Task: estimate the DFT (PBE) result for Mg4PdO6 (space group R-3c).
Answer: calculated band gap 1.97 eV

Q: What does PBE+D3(BJ) give for HgGeO3 (space group R32) (-2% biaxial strain in the (0001) plane)?
A: The calculated band gap is 0.00 eV.

Task: estimate the DFT (PBEsol) result for Al4PAs2Sb (space group Pmm2, no. 25) (ε_[100] = +0.8%, uniaxial).
Answer: energy relative to the unstrained cell 0.453 meV/atom and uniaxial stress, positive in tension 0.791 GPa

Task: estimate the DFT (PBEsol) result for Na2BaNI (space group P4/mmm, no. 123).
Answer: volume 26.0 Å³/atom

Task: estimate the DFT (PBEsol) result for Fe6CoPd (space group Amm2) (+0.75% shear strain between [100] and [010]).
Answer: magnetic moment 2.24 μB/atom

Task: estimate the DFT-LDA result for ordered ReSe1.25S0.75 (space group Cm, no. 8).
Answer: density of states within about 0.4 eV of the Fermi level 0.514 states/eV per atom

Q: What does HSEsol give for TiSi2C3 (space group I-4m2) (+1% biaxial strain in the (001) plane)?
A: The calculated smallest direct gap is 1.652 eV.

Experimentally, In0.5Ga0.5N (alloy, wurtzite, P63mc) has a band gap of 1.75 eV (film, 295 K, optical absorption).
Q: What does PBE0 give for ordered In0.5Ga0.5N (space group P3m1, no. 156) (+1.5% isotropic strain within the (11-20) plane)?
A: The calculated smallest direct gap is 1.633 eV.